Computed values

AgAl₃ intermetallic (space group P6̄m2), (112̄0) face, 10.1 Å thick film | LDA | near-Fermi-level density of states (DOS, window half-width ≈ 0.2 eV): 0.440 states/eV per atom
HfCu (space group Pm-3m), (110) surface, 11.3 Å film | PBEsol | near-Fermi-level density of states (DOS, window half-width ≈ 0.2 eV): 1.325 states/eV per atom
cadmium manganese chloride (CdMnCl₄), free-standing 2D crystal | PBEsol | net magnetization: 0.83 μB per atom
double perovskite WCoBa₂O₆, neutral point defect Coᵢ, cell size N_atoms = 30 | PBEsol | total spin magnetic moment of the cell: 8.002 μ_B | maximum spin magnetic moment on a single atom: 2.419 μ_B
SnK₈Si₃O₁₂ (space group Pm) | SevenNet-0+D3(BJ) (machine-learned potential) | mean atomic volume: 14.9 A^3/atom
inverse trirutile Fe₂TeO₆, point defect P(O) (site 2 of 2), 8.33% P-doped | PBEsol | lattice parameter along the a axis: 4.652 Å | c-axis lattice parameter: 9.177 Å | ⟨dNN⟩ (dopant site, 3-fold coordination): 2.169 Å | relative change in volume per atom: 12.02 %
ilmenite-type SnZnO₃(0001) surface, 9.5 Å thick film | PBEsol | calculated smallest direct gap: 1.846 eV; vs measured: bulk SnZnO3 (R-3): band gap 3.7 eV (powder, optical absorption)
titanium niobium nitride (Ti₂NbN₃) (space group I4/mmm), point defect Ta(Nb), substituted fraction x = 1/5 | PBE | near-Fermi-level density of states (DOS, window half-width ≈ 0.4 eV): 0.412 states/eV per atom
hafnium zirconium titanium oxide (Hf₂ZrTiO₈) (space group Pm), neutral point defect Vac(Hf) (site 1 of 2), cell size N_atoms = 24 | PBE | avg. 1NN radial relaxation around the defect (+ outward, − inward): 0.174 Å | largest displacement of a host atom: 0.363 Å
Na3Ag2Cl5 (space group Immm) | PBEsol | average electron effective mass: 0.35 m_0
8H-ZnS (space group P6₃mc), point defect As(S) (site 2 of 4), substituted fraction x = 1/24 | PBEsol | lattice parameter along the a axis: 3.783 Å | c-axis lattice parameter: 24.88 Å | ⟨dNN⟩ (dopant site, 4-fold coordination): 2.381 Å | relative change in volume per atom: 0.628 %
CuPt-ordered In₀.₅Ga₀.₅As (space group R3m), (0001) biaxial strain ε = +0.8% (a {111} plane of the underlying cubic structure) | LDA | calculated width of the largest electronic gap close to EF: 0.203 eV | calculated energy separation between the highest filled and lowest empty states: 0.203 eV; vs measured: unstrained In0.5Ga0.5As (alloy, F-43m): band gap 0.81 eV